When NiCoFeMn (fcc, Fm-3m) is measured, the saturation moment per atom is 0.19 μB (as-cast, not at 0 K). According to vdW-DF2, NiCoFeMn [No. 25] has a magnetic moment per atom of 0.00 μB per atom.

According to DFT (PBEsol), δ′-niobium nitride [No. 194] (-0.8% biaxial strain in the (0001) plane) has an electronic DOS in a window of about ±0.2 eV centered on the Fermi energy of 0.193 states/eV per atom, a ⟨vF⟩ of 4.682 10⁵ m/s, a strain energy per atom of 3.133 meV/atom and an average in-plane stress (tensile positive) of -6.216 GPa.

Experimentally, unstrained SiO2 (P42/mnm) has an optical gap of 8.75 eV (single crystal, 290 K, optical absorption threshold). At the HSE06@PBE level, alpha-cristobalite silica (+2.4% biaxial strain in the (001) plane, other dimensions held) shows a calculated minimum vertical band gap of 7.204 eV.

At the DFT (PBE) level, RhRu [No. 166] shows a cell volume per atom of 13.9 A^3/atom.

At the MACE-MPA-0 (machine-learned potential) level, ordered KCl0.5Br0.5 [No. 166] (+0.5% biaxial strain in the (0001) plane) shows a strain energy per atom of 0.154 meV/atom and an average in-plane stress (tensile positive) of 0.138 GPa.

At the r2SCAN meta-GGA level, VWMoSi6 [Fmm2] (remark: doubtful: it includes the strain energy of another functional's geometry) shows a formation enthalpy of -0.38 eV per atom.

According to PBE+U, chromium tantalate [No. 31] (spins alternating (001) planes) (remark: doubtful: it includes the strain energy of another functional's geometry) has a ΔE vs. ferromagnetic start of 68.42 meV per Cr atom.

At the DFT (PBE) level, phenacite-type germanium nitride (+1.6% uniaxial strain along [0001]) shows a min. optical phonon freq. at Γ (imag. as negative) of 104.7 cm-1 and a ⟨ε∞⟩ of 5.330.

According to SevenNet-l3i5 (machine-learned potential), Zn2CuO3 [No. 5] has a polycrystalline shear modulus in the Voigt-Reuss-Hill approximation of 19.32 GPa and a VRH Young's modulus of 54.88 GPa.

At the r2SCAN meta-GGA level, Al2TiLa3O9 [No. 65] shows a lattice parameter a of 5.408 angstrom, a unit cell dimension b of 16.27 angstrom, a c-axis lattice parameter of 3.864 angstrom, a volumetric mass density of 6.472 g/cc and an average nearest-neighbor distance of 2.041 angstrom.

According to DFT (PBE), NiBrI [No. 160] has a largest single-site spin moment (m_max) of 1.266 Bohr magnetons.

When Ag (Fm-3m) is measured, the C44 is 46.1 GPa (fcc, 298 K), the Poisson's ratio is 0.38 (298 K), the longitudinal speed of sound is 3.65 km/s (polycrystal, 295 K), the transverse speed of sound is 1.6 km/s (isotropic) and the Debye temperature is 225 K (compiled low-temperature limit). At the r2SCAN meta-GGA level, silver shows a C44 of 45.62 GPa, a Poisson's ratio (Voigt–Reuss–Hill average) of 0.369, a polycrystalline longitudinal sound velocity of 3.731 km/s, an aggregate shear-wave velocity VS of 1.700 km/s and a Debye temperature ΘD from the average sound velocity of 220.6 K.

At the r2SCAN meta-GGA level, IrCoCu2Al4 [Cmm2] (+1.5% uniaxial strain along [010]) shows an electronic DOS in a window of about ±0.2 eV centered on the Fermi energy of 0.082 states/eV per atom.

According to WC, Co4Pd3Ni [Amm2] (-3% biaxial strain in the (001) plane, other dimensions held) has an electronic DOS in a window of about ±0.2 eV centered on the Fermi energy of 0.924 states/eV per atom, a spin polarization near the Fermi level of -69.18 % and a largest single-site spin moment (m_max) of 1.778 Bohr magnetons.

According to PET-OMat-S (machine-learned potential), WMg2GeO6 [No. 146] has a compression modulus of 129 GPa.

At the DFT (PBEsol) level, delafossite CuScO2 [No. 166] (+2.25% shear strain between [11-20] and [1-100]) shows an average nearest-neighbor distance of 1.888 angstrom, a distance from oxygen to the closest atom in its first coordination shell of 1.817 angstrom and a distance from O to its farthest first-shell neighbor of 1.817 angstrom.